{"compound": "LaPt2GeSi", "space_group": "Pmm2", "method": "PET-OMat-S (machine-learned potential)", "average volume per atom [Å³/atom]": 19.1}
{"compound": "rutile O₂Ti", "space_group": "P4₂/mnm, tetragonal", "system": "+3.6% (001) biaxial strain", "method": "SevenNet-0 (machine-learned potential)", "average volume per atom [Å³/atom]": 11.2, "experimental value": "unstrained O2Ti (P42/mnm): volume 10.41 Å³/atom (diffraction)"}
{"compound": "MnO₇Sb₂Zn", "space_group": "C2, monoclinic", "system": "+1.6% axial strain in the [010] direction", "method": "r2SCAN", "average volume per atom [Å³/atom]": 14.3}
{"compound": "Fe2Co4InSi", "space_group": "R-3m", "method": "PBE", "average volume per atom [Å³/atom]": 12.3}
{"compound": "LaNaO₁₂Sr₂Ti₄", "space_group": "P4̄2m, tetragonal", "system": "-1.6% (001) biaxial strain", "method": "PET-OMat-S (machine-learned potential)", "average volume per atom [Å³/atom]": 11.8}
{"compound": "Sb", "space_group": "Pm3̄m, cubic", "method": "PBE", "average volume per atom [Å³/atom]": 30.0, "experimental value": "volume 31.55 Å³/atom (diffraction)"}
{"compound": "Mo₃NbW₂", "space_group": "C2/m, monoclinic", "method": "LDA", "average volume per atom [Å³/atom]": 15.5}
{"compound": "CoCu₂", "space_group": "I4/mmm, tetragonal", "method": "PBEsol", "average volume per atom [Å³/atom]": 11.0}
{"compound": "CuH2", "space_group": "P42/mnm", "method": "LDA", "average volume per atom [Å³/atom]": 6.9}
{"compound": "Co₄Fe₇Ni₃", "space_group": "P4/mmm, tetragonal", "system": "pressure: 8 GPa", "method": "MEAM (force field)", "average volume per atom [Å³/atom]": 11.2}
{"compound": "HfO₆SnZn₂", "space_group": "R3, rhombohedral", "method": "SevenNet-l3i5+D3(BJ) (machine-learned potential)", "average volume per atom [Å³/atom]": 11.6}
{"compound": "SnSi3Ge4", "space_group": "Amm2", "system": "-2% biaxial strain in the (010) plane", "method": "LDA", "average volume per atom [Å³/atom]": 22.1}
{"compound": "Ru", "method": "PBEsol", "average volume per atom [Å³/atom]": 13.3, "experimental value": "volume 13.55 Å³/atom (diffraction)"}
{"compound": "CoMo₂", "space_group": "Fmmm, orthorhombic", "method": "MACE-MPA-0 (machine-learned potential)", "average volume per atom [Å³/atom]": 13.9}
{"compound": "Ga3NPSb", "space_group": "P3m1", "method": "PBEsol", "average volume per atom [Å³/atom]": 19.5}
{"compound": "OTeZr", "space_group": "F4̄3m, cubic", "method": "PBE", "average volume per atom [Å³/atom]": 21.6}